First-principles data

| crystal | space group | case | functional | remark | result | experiment |
|---|---|---|---|---|---|---|
| Sc3AlO6 | Cm | - | DFT-PBEsol | - | electron effective mass 1.53 m_0 | - |
| ordered In₀.₅Al₀.₅Sb | Pmn2₁ | - | RPBE+D3 | - | electron effective mass 0.04 m_0 | - |
| ordered Li₂Sn₀.₅Si₀.₅P₂ | Amm2 | pressure: 12 GPa | DFT (LDA) | - | calculated VBM–CBM gap 0.00 eV | - |
| CuFe | P4/mmm | - | DFT-PBEsol | - | average DOS within approximately ±0.2 eV of the Fermi level 0.650 states/eV per atom; near-E_F spin polarization -30.44 %; maximum site-projected spin moment 2.396 μ_B | Fe0.5Cu0.5 (alloy, Fm-3m): ordered moment 2.35 μB (for Fe, low-temperature saturation magnetization) |
| hexagonal-diamond germanium | - | - | vdW-DF-cx | - | elastic modulus C44 31.02 GPa; Poisson's ratio from the Hill-averaged bulk and shear moduli 0.233; Vickers hardness (empirical model) 6.051 GPa; longitudinal sound speed in the polycrystalline material 4.777 km/s; polycrystalline transverse sound velocity 2.817 km/s; Debye temperature derived from elastic moduli 322.7 K | Ge (Fd-3m): Poisson's ratio 0.27 (298 K), microindentation hardness 7.644 GPa, longitudinal speed of sound 5400 m/s, or 5.4 km/s, transverse speed of sound 3.26 km/s; Ge (diamond type, Fd-3m): Debye temperature 360 K |
| CdF₂ (cadmium fluoride) | P4₂/mnm | (001) biaxial strain, ε = +2.4% | DFT-r2SCAN | doubtful | hole conductivity effective mass (directional harmonic mean) 2.232 m_0 | - |
| CdAu₄La₂Ge | R3̄m | (101̄0) biaxial strain, ε = +2.4% | PET-OMat-S (machine-learned potential) | - | cell volume per atom 23.9 A^3/atom | - |
| cubic perovskite barium zirconate | - | (110) biaxial strain, ε = +0.8% | CHGNet 0.3.0 (machine-learned potential) | - | energy relative to the unstrained structure 1.532 meV per atom; mean in-plane stress σ_∥ (positive = tensile) 1.964 GPa | - |
| PdRb₂F₆ | Fm3̄m | (001) biaxial strain, ε = -1% | DFT-PBEsol | - | crystallographic density D_x 4.194 g/cc; average nearest-neighbor distance 2.165 Å; minimum first-shell distance around Rb 3.005 Å; longest Rb–X distance (X = first-shell neighbor) 3.030 Å; strain along the (001) plane normal 0.849 % | - |
| 4H-SiC | P63mc | -1% biaxial strain in the (11-20) plane | DFT (LDA) | - | cell volume per atom 10.1 A^3/atom | unstrained SiC (R3m): volume 10.33 Å³/atom (diffraction) |
| CsCl-type ZrCu | - | - | DFT-PBE | - | cell volume per atom 17.5 A^3/atom | - |
| Sc2Te2ClI | P3m1 | - | PET-OMAD-S+D3(BJ) (machine-learned potential) | - | lowest optical phonon frequency at Γ (imaginary shown as negative) 31.68 cm⁻¹ | - |
| NiCo₃Si₈ | I4/mmm | uniaxially strained by +1.5% along [110], zero transverse strain | DFT-r2SCAN | - | average DOS within approximately ±0.4 eV of the Fermi level 0.264 states/eV per atom | - |
| AgIr3Ni2 | P3m1 | - | RPBE | - | cell volume per atom 14.3 A^3/atom | - |
| ordered TlGaS₀.₅Se₁.₅ | P3m1 | - | PBE+D3(BJ) | - | ΔE_f -0.33 eV/atom | - |
| PdPtCo₂ | P4/mmm | - | DFT-PBE | - | net magnetization 1.14 μB per atom | - |
| InS | P-6m2 | - | PBE+D3(BJ) | - | lowest optical phonon frequency at Γ (imaginary shown as negative) 21.82 cm⁻¹ | - |
| Mo3Se4Te2 | - | sheet | rev-vdW-DF2 | - | calculated VBM–CBM gap 0.00 eV | - |
| Ti₂ZrNbSi₄ | Pmmm | +2.4% [001] uniaxial strain | DFT-PBEsol | - | cell volume per atom 15.4 A^3/atom | - |
| BaTiO₃ (BTO) | Amm2 | - | DFT-PBE | - | ΔE_f -3.10 eV/atom | BaTiO3 (P4mm): formation enthalpy -1659.8 kJ/mol, or -3.4405 eV/atom (298 K) |
| MnScBaO₄ | Pnma | - | DFT-r2SCAN | - | maximum site-projected spin moment 3.600 μ_B | - |
| FeNi | P4mm | (001) biaxial strain, ε = -1.5% | DFT-PBE | - | net magnetization 1.56 μB per atom | unstrained Fe0.5Ni0.5 (alloy, Fm-3m): saturation moment per atom 1.69 μB (experimental value quoted from Swartzendruber et al.) |
| Na4SrSe2F2 | P4/mmm | - | PBEsol+D3(BJ) | - | calculated minimum direct energy gap 1.480 eV | - |
| goethite (HFeO₂) | - | (010) biaxial strain, ε = +3% | PBEsol+U | - | net magnetization 0.00 μB per atom | - |